DFT results

With PBE0, we obtain for ordered Hf₀.₂₅Zr₀.₂₅Ti₀.₅S₂ (C222, no. 21) a calculated band gap of 1.19 eV.

Calculations on ordered Ge₀.₇₅Si₀.₂₅ (R-3m, no. 166) (+4.5% shear strain between [11-20] and [1-100]) with PBE yield a calculated band gap of 0.00 eV.

With PBEsol, we obtain for Ba₂CuS₃ (P-6, no. 174) (on the lattice of Ba2CuSe3) a calculated band gap of 0.00 eV.

With HSE06, we obtain for Ga₅AlAs₆ (R3, no. 146) (+1.2% biaxial strain in the (0001) plane) a calculated band gap of 1.01 eV.

Calculations on ordered Ge₀.₅Si₀.₅SSe (C2, no. 5) (C2 order with 67% unlike pairs) with rSCAN yield a calculated band gap of 1.87 eV.

With PBE, we obtain for ordered W₀.₅Mo₀.₅ (Cmmm, no. 65) (-1% biaxial strain in the (010) plane) a calculated band gap of 0.00 eV.

Calculations on hexagonal nickel sulphide (+1% biaxial strain in the (0001) plane) with RPBE yield a calculated band gap of 0.00 eV. As measured, unstrained NiS (hexagonal NiAs-type, low-temperature phase, P63/mmc) has a band gap of 0.15 eV (single crystal, optical reflectivity).

Calculations on ordered Hf₀.₅Zr₀.₅GeO₄ (I-4, no. 82) with HSE06@PBE yield a calculated band gap of 6.10 eV.

Calculations on smithsonite (zinc(II) carbonate) (R-3c, no. 167) (+0.5% biaxial strain in the (0001) plane) with HSE06@PBE yield a calculated band gap of 5.85 eV.

Calculations on MgNiF₄ (Cmmm, no. 65) with HSE06 yield a calculated band gap of 6.19 eV.

Calculations on LiMnPO₄ (lithium manganese(II) phosphate) (I-4, no. 82) with SCAN yield a calculated band gap of 3.10 eV.

With vdW-DF2, we obtain for InBi (indium monobismuthide) (R-3m, no. 166) a calculated band gap of 0.00 eV.

Calculations on Hf3NbO8 (I-42m) with revPBE yield a calculated band gap of 0.00 eV.

With HSEsol, we obtain for SrPbTi2O6 (P4/mmm) a calculated band gap of 3.17 eV. Experiment gives Pb0.5Sr0.5TiO3 (alloy) an optical gap of 3.55 eV (film).

With HSE06@PBE, we obtain for W₂MoO₉ (Cmmm, no. 65) a calculated band gap of 1.86 eV.

Calculations on Sr₃CoIrO₆ (R-3c, no. 167) with PBEsol yield a calculated band gap of 0.00 eV.

Calculations on CuAlSSe (R3m, no. 160) with HSE06 (remark: doubtful: the step to a band edge, which was taken from another method's bands, may not hold here) yield a calculated band gap of 1.28 eV.

With revTPSS, we obtain for Mo₂NbN₃ (P-6, no. 174) (-0.75% uniaxial strain along [0001]) a calculated band gap of 0.00 eV.

Calculations on Pb4S3Se (R-3m) (at 6 GPa) with PBE0 yield a calculated band gap of 1.03 eV.

With PBE, we obtain for a sheet of TiTe2 (+1.2% biaxial strain in its plane) a calculated band gap of 0.00 eV.

With GFN1-xTB (tight binding), we obtain for ordered Ge₀.₉Si₀.₁ (R3m, no. 160) (+1.2% biaxial strain in the (0001) plane) (remark: doubtful: so small a gap may close between the k-points) a calculated band gap of 0.05 eV.

With GLLB-SC, we obtain for GaAlSb2 (P-4m2) a calculated band gap of 0.82 eV.

With HSE06@PBE, we obtain for Ga2TeSe (R3m) (-0.75% biaxial strain in the (0001) plane) a calculated band gap of 0.95 eV. Measurements on GaTe0.5Se0.5 (alloy, monoclinic, C2/m) find a band gap of 1.8 eV (nanostructure, photoluminescence).

With HSE06, we obtain for a 2D sheet of ordered Mg₀.₅Cd₀.₅Cl₂ a calculated band gap of 5.79 eV.

With r2SCAN, we obtain for AuBNCl (P3m1, no. 156) a calculated band gap of 0.00 eV.

With optB88-vdW, we obtain for BaH2GeO4 (I-42d) (at 6 GPa) a calculated band gap of 4.42 eV.

Calculations on Zn2SeTe (P3m1) (+1% biaxial strain in the (10-10) plane) with LDA yield a calculated band gap of 0.16 eV. When unstrained ZnSe0.5Te0.5 (alloy, F-43m) is measured, the band gap is 2.3 eV.

With HSE06@PBE, we obtain for AlB₇N₈ (Cm, no. 8) a calculated band gap of 3.25 eV.

With SCAN, we obtain for Li4AlGa3O8 (P1) (-1.2% biaxial strain in the (001) plane) a calculated band gap of 4.29 eV.

With PBE, we obtain for TaNb3V2N6 (P3m1) (-0.75% biaxial strain in the (0001) plane) a calculated band gap of 0.00 eV.

With TPSS, we obtain for Mg3Cd2O5 (I4/mmm) a calculated band gap of 0.92 eV.

Calculations on In4Al2P3As3 (Cm) with PBE+D3 yield a calculated band gap of 0.77 eV.